We ran hybrid DFT (HSE06) on In₂AlI₇ (P1, No. 1) and found that its theoretical direct band gap is 3.15 eV.

We ran hybrid DFT (HSE06) on SrCa(SO₄)₂ (Amm2, No. 38) and found that its theoretical direct band gap is 8.30 eV.

We ran r²SCANh on Sillén-type BaBiO₂Br (Cmcm, No. 63) and found that its theoretical direct band gap is 4.32 eV and its calculated density is 6.55 g/cm3.

We ran DFT (r2SCAN) on EuB2O3F2 (Pnc2) and found that its theoretical direct band gap is 2.74 eV.

When CsCrVCl₆ (P3m1, No. 156) is calculated with r²SCAN+rVV10, the theoretical direct band gap is 0.84 eV.

We ran hybrid DFT (HSE06) on KBiTi2O6 (I4mm) and found that its theoretical direct band gap is 4.11 eV. When K0.5Bi0.5TiO3 (alloy, P4mm) is measured, the optical gap is 3.01 eV (ceramic, direct, UV-visible).

We ran hybrid DFT (HSE06) on Rb₂AgVS₄ (Fddd, No. 70) and found that its theoretical direct band gap is 2.48 eV.

When Tl2TeBr6 (I4/m) is calculated with hybrid DFT (HSE06), the theoretical direct band gap is 2.83 eV. In experiments on Tl2TeBr6 (P4/mnc), the optical gap is 2.06 eV (optical).

We ran hybrid DFT (HSE06) on lead bromide iodide (Pnma, No. 62) and found that its theoretical direct band gap is 3.54 eV.

We ran DFT (r2SCAN) on As2O5 (C2/c) and found that its theoretical direct band gap is 3.06 eV.

We ran DFT (r2SCAN) on Li₃AuC₄ (R32, No. 155) and found that its theoretical direct band gap is 3.41 eV.

We ran r²SCAN+rVV10 on Cs2BeSiO4 (Imm2) and found that its theoretical direct band gap is 5.38 eV.

When KHg₅Br₁₁ (C2/m, No. 12) is calculated with hybrid DFT (HSE06), the theoretical direct band gap is 3.40 eV.

We ran hybrid DFT (HSE06) on Cs₃AuSn₄ (Pmmn, No. 59) and found that its theoretical direct band gap is 1.23 eV.

When thionyl chloride (P1̄, No. 2) is calculated with hybrid DFT (HSE06), the theoretical direct band gap is 4.67 eV.

We ran hybrid DFT (HSE06) on CBBF (R32, No. 155) and found that its theoretical direct band gap is 8.01 eV. As measured, it has an optical gap of 8.23 eV (UV absorption edge).

We ran r²SCAN+rVV10 on tungsten tetrachloride (C2/m, No. 12) and found that its theoretical direct band gap is 0.48 eV.

When rubidium hexafluorophosphate (R3̄, No. 148) is calculated with r²SCAN0, the theoretical direct band gap is 11.55 eV, the calculated density is 3.41 g/cm3 and the ΔE vs. competing phases is -230 meV atom⁻¹.

We ran hybrid DFT (HSE06) on Pb₂MgTeO₆ (R3, No. 146) and found that its theoretical direct band gap is 4.36 eV.

We ran hybrid DFT (HSE06) on RbNaY₂O₄ (P2/m, No. 10) and found that its theoretical direct band gap is 5.10 eV.

When TiI2F2 (I4/mmm) is calculated with hybrid DFT (HSE06), the theoretical direct band gap is 0.87 eV.

When CaMnTc₂O₆ (Pc, No. 7) is calculated with hybrid DFT (HSE06), the theoretical direct band gap is 2.64 eV and the calculated density is 5.69 g/cm3.

When CdCr₂Te₄ (Fd3̄m, No. 227) is calculated with DFT (r2SCAN), the theoretical direct band gap is 0.37 eV.

When TlAgCdSe2 (P21/c) is calculated with hybrid DFT (HSE06), the theoretical direct band gap is 1.07 eV.

When Cs₂NaAuF₆ (I4/mmm, No. 139) is calculated with hybrid DFT (HSE06), the theoretical direct band gap is 3.28 eV.

We ran DFT (PBE) on GaTeCl (Pnnm, No. 58) and found that its theoretical direct band gap is 2.20 eV.

We ran DFT (r2SCAN) on Sr₂Ru₃O₁₀ (C2/m, No. 12) and found that its theoretical direct band gap is 0.32 eV.

When orthorhombic CsAgCl₂ is calculated with hybrid DFT (HSE06), the theoretical direct band gap is 4.18 eV.

When K₃Cl₇ (C2/m, No. 12) is calculated with hybrid DFT (HSE06), the theoretical direct band gap is 3.55 eV.

When PbThF₆ (P321, No. 150) is calculated with r²SCAN+rVV10, the theoretical direct band gap is 4.83 eV.

When YNiTeO₆ (P3̄1c, No. 163) is calculated with DFT (r2SCAN), the theoretical direct band gap is 0.61 eV.

When K₂PdO₂ (Immm, No. 71) is calculated with hybrid DFT (HSE06), the theoretical direct band gap is 3.57 eV, the calculated density is 4.42 g/cm3 and the ΔE vs. competing phases is -80 meV atom⁻¹. Measurements on it find a density of 4.436 g/cm³ (X-ray density, X-ray diffraction).